DFT results

| crystal | space group | case | functional | remark | theoretical band gap [eV] | lab value |
|---|---|---|---|---|---|---|
| Rb2Li2AsBr | R3m | on the lattice of K2Li2AsBr | DFT-PBE | - | 0.3 | - |
| LN-type zinc metatitanate | - | +1.5% strain along the [1-100] axis, no transverse cell relaxation | DFT-PBE | - | 2.9 | unstrained ZnTiO3 (R-3): band gap = 3.06 eV |
| Ge2SbGaTe5 | #156 | at 2 GPa | rev-vdW-DF2 | - | 0.0 | - |
| W2MoO9 | P-3m1 | - | HSE06@PBE | - | 1.8 | - |
| Al3PAs2 | #156 | - | GW (G₀W₀@PBE) | - | 2.0 | - |
| Sr2SnTiO6 | I4/m | - | DFT-PBEsol | - | 3.1 | - |
| CdZnGe2O6 | #146 | in the unit cell of CdZnSn2O6 | HSE06@PBE | - | 2.4 | - |
| Pb3ZnO4 | #123 | - | rVV10 | - | 0.0 | - |
| InLi3Se2 | #67 | at 0.5 GPa | PBE+D3 | - | 0.0 | - |
| CrMn2AlN | P4/mmm | - | DFT (LDA) | - | 0.0 | - |
| Cd2VAsO7 | Cm | - | PBE0 | - | 5.3 | - |
| zirconium titanate (ZrTiO4) | #51 | - | DFT-PBEsol | - | 2.0 | ZrTiO4 (alloy, Pbcn): band gap = 3.65 eV (diffuse reflectance at room temperature) |
| ScInAl2Se6 | #146 | - | GW (G₀W₀@PBE) | - | 2.1 | - |
| L10 PtCo | - | - | DFT-PBEsol | not the ground state | 0.0 | PtCo (phase not stated): band gap = 0 eV (metallic, no gap) |
| PtPdSi2 | #31 | -1.6% (001) biaxial strain | DFT-PBEsol | - | 0.0 | - |
| 2H-zinc sulfide | - | starting from the wurtzite structure | HSE06@PBE | - | 3.2 | band gap = 3.91 eV (2H, 2 K, gap at Gamma) |